Simulation summary

[hybrid DFT (HSE06)] K3Gd3O5NH (C2/m, No. 12): computed least direct gap = 4.16 eV, computed band gap with spin-orbit coupling = 4.09 eV
[hybrid DFT (HSE06)] Mg2In3S6 (P1): computed least direct gap = 3.24 eV, computed band gap with spin-orbit coupling = 3.09 eV, density = 3.33 g/cm³, energy above competing phases = 47 meV/atom
[r2SCAN+rVV10] Cs2TeF4 (P4/mmm, No. 123): computed least direct gap = 2.17 eV
[hybrid DFT (HSE06)] Bi2Ge3O9 (P63/m): computed least direct gap = 4.53 eV
[r2SCANh] IrSiS (P21/c, No. 14): computed least direct gap = 1.98 eV, density = 8.84 g/cm³, energy above competing phases = -34 meV/atom
[hybrid DFT (HSE06)] MgGeV2O8 (C2/m): computed least direct gap = 3.59 eV, density = 3.86 g/cm³, energy above competing phases = 73 meV/atom
[hybrid DFT (HSE06)] NaGaH3 (P21/c, No. 14): computed least direct gap = 4.27 eV
[hybrid DFT (HSE06)] Sr3ScAlN4 (Pnna, No. 52): computed least direct gap = 2.77 eV, computed band gap with spin-orbit coupling = 2.67 eV
[hybrid DFT (HSE06)] CuPt-ordered InGaAs2: computed least direct gap = 0.43 eV, computed band gap with spin-orbit coupling = 0.31 eV [measured: Ga0.5In0.5As (alloy, F-43m): band gap = 0.72 eV (polycrystal, 300 K, direct, n = 5e16 to 2.5e18 cm-3, photoconductivity), band gap = 0.75 eV]
[hybrid DFT (HSE06)] KCuSnSe3 (C2/c): computed least direct gap = 0.90 eV, computed band gap with spin-orbit coupling = 0.84 eV [measured: band gap = 1.04 eV]
[hybrid DFT (HSE06)] Bi4O7 (P-1, No. 2): computed least direct gap = 2.29 eV, computed band gap with spin-orbit coupling = 2.13 eV [measured: band gap = 1.89 eV (optical gap quoted from earlier work)]
[hybrid DFT (HSE06)] K2ReO3 (Immm, No. 71): computed least direct gap = 1.94 eV
[HSE06+D3] Cs2Te (Pnma, No. 62): computed least direct gap = 2.79 eV, computed band gap with spin-orbit coupling = 2.65 eV, density = 4.75 g/cm³, energy above competing phases = -157 meV/atom
[hybrid DFT (HSE06)] CsBiHf2S6 (C2/m, No. 12): computed least direct gap = 2.02 eV
[hybrid DFT (HSE06)] KAgGeF6 (P312): computed least direct gap = 5.03 eV, computed band gap with spin-orbit coupling = 4.88 eV, density = 3.52 g/cm³, energy above competing phases = 2 meV/atom
[hybrid DFT (HSE06)] Nb4O9 (P4/m): computed least direct gap = 1.11 eV
[PBE0] ThB2O5 (P21/c, No. 14): computed least direct gap = 7.47 eV, computed band gap with spin-orbit coupling = 7.42 eV, density = 6.89 g/cm³, energy above competing phases = 23 meV/atom [measured: ThB2O5 (monoclinic, C2/m): density = 5.53 g/cm³]
[hybrid DFT (HSE06)] LiAl5Sb4Te2 (C2, No. 5): computed least direct gap = 1.87 eV, computed band gap with spin-orbit coupling = 1.62 eV
[hybrid DFT (HSE06)] BaAl2Te4 (Cccm, No. 66): computed least direct gap = 2.41 eV, computed band gap with spin-orbit coupling = 2.03 eV
[hybrid DFT (HSE06)] InGa2AsSe3 (Pmm2, No. 25): computed least direct gap = 1.27 eV, computed band gap with spin-orbit coupling = 1.24 eV
[hybrid DFT (HSE06)] MgZn3AlAsS4 (P1, No. 1): computed least direct gap = 3.15 eV
[hybrid DFT (HSE06)] Zn2TiO4 (Pnma, No. 62): computed least direct gap = 4.80 eV, density = 4.16 g/cm³, energy above competing phases = 58 meV/atom [measured: Zn2TiO4 (cubic inverse spinel, Fd-3m): optical gap = 3.56 eV (direct Tauc plot, phase assigned within multiphase powder, diffuse reflectance Tauc plot); Zn2TiO4 (spinel, Fd-3m): density = 5.32 g/cm³ (X-ray density)]
[hybrid DFT (HSE06)] Sr6Cd2As2Te5 (R-3m, No. 166): computed least direct gap = 1.13 eV, computed band gap with spin-orbit coupling = 0.97 eV
[hybrid DFT (HSE06)] CoSbSe (Pmn21, No. 31): computed least direct gap = 0.71 eV